Calculated properties

| compound | space group | case | measured | method | result |
|---|---|---|---|---|---|
| trigonal HgCd₂SeTe₂ | #156 | bromine dopant on a selenium site, 1 in 4 | - | revPBE | theoretical energy of the lowest unoccupied state relative to the highest occupied state 0.000 eV |
| rock-salt BaS | Fm-3m | - | formation enthalpy = -459 kJ/mol, or -2.38 eV/atom (298 K, thermochemical tables) | DFT-PBEsol | ΔH_f -2.10 eV atom⁻¹ |